Simulation summary

formula	symmetry	system	functional	remark	result	lab value
Fe₂KAs₂	I4/mmm	(101)-oriented surface, 7.1 Å thick film	PET-OMat-S (machine-learned potential)	-	surface energy 0.80 J/m²	-
GaIn₅Se₆	Cm	atomically thin sheet, 2L	PBE+D3(BJ)	-	cleavage energy 0.31 J/m²	-
ordered MgSn₀.₅Si₀.₅N₂	I4̄	-	PET-OMat-S+D3(BJ) (machine-learned potential)	-	bulk modulus 149 GPa	-
ordered Sc₀.₇₅In₀.₂₅N	R3̄m	(112̄0)-oriented surface, 4.9 Å thick film	GGA-PBE	-	surface energy 2.51 J/m²	-
InAl2Sb3	P3m1	neutral Sb-on-In antisite, 24-atom cell, from the pure elements	SevenNet-0 (machine-learned potential)	-	formation energy 0.73 eV	-
SnHfS₄	P3̄m1	Sb dopant on a Hf site (Sb_Hf), x_Sb = 11.1%	PBE+D3(BJ)	-	lattice constant a 3.649 Å; lattice constant c 11.56 Å; mean distance from the doped site to its 6 nearest neighbours 2.604 Å; change in volume per atom 0.420 %	-
marcasite-type RuSb₂	Pnnm	-	PET-MAD-S 1.6 (machine-learned potential)	-	formation energy -0.28 eV per atom	formation enthalpy -50.4 kJ/mol, or -0.174 eV per atom (give or take 0.016, by direct synthesis calorimetry)
FeB-type ZrSi	-	neutral C at an interstitial site (Cᵢ), 32-atom simulation cell	GGA-PBE	-	density of states within about 0.4 eV of the Fermi level 0.330 states/eV per atom	-
ordered Hf₀.₅Zr₀.₅O₂	Pc	(010)-oriented surface, 15.1 Å thick film	GGA-PBEsol	-	electron affinity 3.57 eV	-
ordered Hf₀.₂₅Zr₀.₅Ti₀.₂₅O₂	I4̄	neutral Zr vacancy (V_Zr) (4-fold site), 24-atom simulation cell	GGA-PBEsol	-	mean outward shift of the defect site's first shell of neighbours 0.302 Å; largest shift of a host atom 0.822 Å	-
theta-Al₂O₃	-	(100)-oriented surface, 11.5 Å thick film	PBE+D3	-	electron affinity 2.56 eV	Al2O3 (phase not stated): electron affinity 1.35 eV
wurtzite AlP	-	(101̄0)-oriented surface, 16.7 Å thick film	r2SCAN+D4	-	ionization potential 5.90 eV	-
ordered Cd₀.₂₅Zn₀.₇₅S₀.₇₅Se₀.₂₅	R3m	-	GGA-PBEsol	-	shear modulus (Hill average) 26.96 GPa; Young's modulus (Hill average) 71.71 GPa; elastic constant C11 114.4 GPa; elastic constant C12 53.90 GPa	-
MgSiN2	-	(110) film, about 10 Å thick (on the ordered crystal's own axes), with Ge for the outermost Mg	GGA-PBE	-	ionization potential 5.42 eV	-
Fe₄LaP₁₂	Im3̄	Mn dopant on a Fe site (Mn_Fe), x_Mn = 12.5%	LDA	-	density of states within about 0.4 eV of the Fermi level 0.315 states/eV per atom; spin polarisation near the Fermi level -38.45 %; net spin moment of the cell 2.438 μB; largest spin moment on one atom 2.375 μB	-
NbTaC	P3m1	(112̄0)-oriented surface, 7.8 Å thick film	r²SCAN	-	surface energy 3.42 J/m²	-
CsCl-type CoBe	-	(110)-oriented surface, 11.0 Å thick film	LDA	-	density of states within about 0.2 eV of the Fermi level 1.069 states/eV per atom; spin polarisation near the Fermi level -46.56 %; largest spin moment on one atom 0.826 μB	-
NbAlO₄	I4̄m2	-	HSE06	-	theoretical band gap 3.06 eV	-
YNi2Ge2	I4/mmm	-	GGA-PBE	-	lattice constant a 4.073 Å; lattice constant c 9.816 Å; density 7.170 g/cm³; mean distance to the nearest neighbour 2.516 Å; shortest distance between two atoms 2.358 Å	a = 4.043, c = 9.763 Å (CeAl2Ga2 type)
ordered Cd₀.₅Hg₀.₅Se₀.₅Te₀.₅	P3m1	(112̄0)-oriented surface, 11.4 Å thick film	GGA-PBE	-	mean distance to the nearest neighbour 2.706 Å; distance between the film's outermost nuclei 9.785 Å; shortest distance between two atoms 2.605 Å	-
SnTaSe₄	P3̄m1	neutral Se-on-Sn antisite defect (Se_Sn), 24-atom supercell, elemental reference states	SevenNet-l3i5 (machine-learned potential)	doubtful: it includes the strain energy of another functional's geometry	formation energy 1.66 eV	-
bcc Li	-	-	PBE+D3(BJ)	-	volume 18.4 Å³ per atom	volume 21.63 Å³/atom (293 K, diffraction)
ScCl₃	R3̄	atomically thin sheet, 1-layer	PBE+D3(BJ)	-	mean distance to the nearest neighbour 2.495 Å; height between the outermost atoms 2.852 Å; lattice constant a 6.360 Å	-
In2Ga2PAs3	Pmm2	-	GGA-PBEsol	doubtful: the smearing may have much effect on the result	shear modulus (Hill average) 33.87 GPa; Young's modulus (Hill average) 85.57 GPa; Poisson's ratio (Hill average) 0.263; Vickers hardness (empirical estimate) 5.114 GPa; longitudinal speed of sound in a polycrystal 4.475 km/s; transverse speed of sound in a polycrystal 2.537 km/s	-